DFT results

1. CrMnSi₂ [Pmn2₁, no. 31], same cell size and shape as TiMnSi₂: LDA largest single-site spin moment (m_max) 1.528 Bohr magnetons
2. NbSSe [P-6m2, no. 187], P-6m2-type order, 5% pairs of dissimilar atoms: PBE+D3(BJ) volume 19.9 Å³/atom
3. Pb₄C₃Ge [P3m1, no. 156]: r2SCAN (remark: doubtful: it includes the strain energy of another functional's geometry) heat of formation 1.18 eV/atom
4. hexagonal close-packed K: SevenNet-l3i5 (machine-learned potential) volume 75.0 Å³/atom; vs lab value: K (Im-3m): volume 72.23 Å³/atom (78 K, diffraction)
5. PtAuCd2Ge2 [R-3m]: PBE volume 21.4 Å³/atom
6. InBAl₂P₄ [Pm, no. 6]: PBE0 calculated bandgap 2.13 eV
7. Ti₈Al₂C₃N₃ [P3m1, no. 156]: PET-OMat-S (machine-learned potential) bulk modulus B 178 GPa
8. GeSi₅N₈ [Pm, no. 6], biaxial ε_∥ = -3%, (001) plane: GFN1-xTB (tight binding) conduction-band effective mass 0.78 m_0